Calculated properties

At the HSE06 level, the (100) Ca2MgAsSb surface (space group Cmc21) (6.6 Å film) shows a surface energy per unit area of 0.88 J m-2.
At the rVV10 level, a 2D slab of WSSe (space group Pnma) (3 layers) shows a calculated VBM–CBM gap of 1.12 eV. In the lab, WSSe (P3m1) shows an optical gap of 1.89 eV (film, 1 layer, 4 K, reflectance contrast and photoluminescence).